PBEsol predicts that ordered CdS₀.₅Se₀.₅ in R3̄m has an atomic volume of 21.1 Å³ per atom.

PBE predicts that Al₆CuCoMo in I4mm has a theoretical energy gap of 0.00 eV.

PBE+D3(BJ) gives ordered In₀.₂₅Ga₀.₇₅Te₀.₅Se₀.₅ in P3m1 (uniaxial [0001] strain of -2%) an atomic volume of 27.9 Å³ per atom.

r2SCAN predicts that AlGa₅N₆ in P3m1 ((101̄0)-plane biaxial strain: -1.2%) has an energy difference ΔE with respect to the unstrained lattice of 4.196 meV/atom and an avg. in-plane stress (+ = tension) of -5.058 GPa.

LAK predicts that Al4Sb3Bi in Cm has a harmonic mean of the directional hole effective masses of 0.198 m_0.

BLYP gives cubic ZrPbO₃ in Pm3̄m an average electron effective mass of 0.28 m_0.

PBE predicts that a 2D form of NbOS (+1.2% in-plane biaxial strain) (remark: doubtful) has a work function Φ of 6.01 eV.

HSE06@PBE predicts that ZrSiC₂ in P3m1 (ordered, space group P3m1, 12% unlike pairs) has a theoretical energy gap of 1.28 eV.

LDA gives Zr4CN3 in Cmmm an atomic volume of 11.8 Å³ per atom.

PBE+U predicts that Cu₇InO₄ in P2/m has an average electron effective mass of 0.33 m_0.

PET-OMat-S (machine-learned potential) gives Zn₆B₂C₃O₃ in Pmm2 an atomic volume of 11.9 Å³ per atom.

PBE predicts that ScKF₄ in I4̄m2 has an E_f of -3.46 eV per atom.

r2SCAN predicts that AlY₃Sc₃N₇ in Cm has a harmonic mean of the directional hole effective masses of 0.447 m_0.

r2SCAN predicts that Al₂YLaO₆ in R32 (uniaxial [112̄0] strain of +3.6%) (remark: doubtful: the cells may differ in a second way, such as a distortion that only some of them made, so their differences needn't come from the stated change) has a harmonic mean of the directional hole effective masses of 1.108 m_0 and an energy difference ΔE with respect to the unstrained lattice of 12.35 meV/atom.

HSE06@PBE gives Ta₂O₅ in Cmmm ((001)-plane biaxial strain: +3%) a theoretical E_g (direct) of 4.544 eV. When unstrained Ta2O5 (Amm2) is measured, the band gap is 4.0 eV (powder, diffuse reflectance).

WC gives a sheet of MoReS4 (+0.8% biaxial strain in its plane) a DOS within ~0.2 eV of E_F of 0.584 states/eV per atom.

PBE predicts that WVC in P3m1 (keeping the TaWC lattice) has a DOS within ~0.2 eV of E_F of 0.519 states/eV per atom and a mean magnitude of the group velocity on the Fermi surface of 4.262 10⁵ m/s.

PET-OMat-S (machine-learned potential) predicts that HfNiBaO₄ in I4mm has an atomic volume of 13.6 Å³ per atom.

PBE predicts that ZnO in P42/mnm has a relative energy vs. the wurtzite polymorph of 23.07 meV/atom.

RPBE gives a 2D form of ordered Sb₂Se₀.₅Te₂.₅ a theoretical energy gap of 0.64 eV.

Stillinger-Weber (force field) gives Zn3HgTe4 in Amm2 (Imm2 order) an E − E(P4̄3m ordering) of 1.972 meV/atom.

GLLB-SC predicts that GaBS2 in P-6m2 (+1.2% biaxial strain in the (0001) plane) has a theoretical E_g (direct) of 3.434 eV.

PET-OMAD-S (machine-learned potential) gives CsCl in Pm3̄m (-4.5% equibiaxial strain in (110), other strain components zero) (remark: without LO-TO splitting) a highest optical phonon frequency at Γ of 136 cm⁻¹. When CsCl (Pm-3m) is measured, the highest zone-centre phonon is 101 cm⁻¹ (film, far-infrared transmission).

rVV10 predicts that ScPbAsI2 in P-6m2 has an average electron effective mass of 0.97 m_0.